Computed values

PET-OMat-S (machine-learned potential) gives Al2Ru intermetallic in Fm-3m a polycrystalline longitudinal sound velocity of 5.836 km/s, a vt (polycrystal) of 2.608 km/s and a ΘD (elastic) of 342.2 K. Measurements on Al2Ru (orthorhombic TiSi2 type, Fddd) find a Debye temperature of 520 K (ceramic, from elastic constants, ultrasonic pulse echo).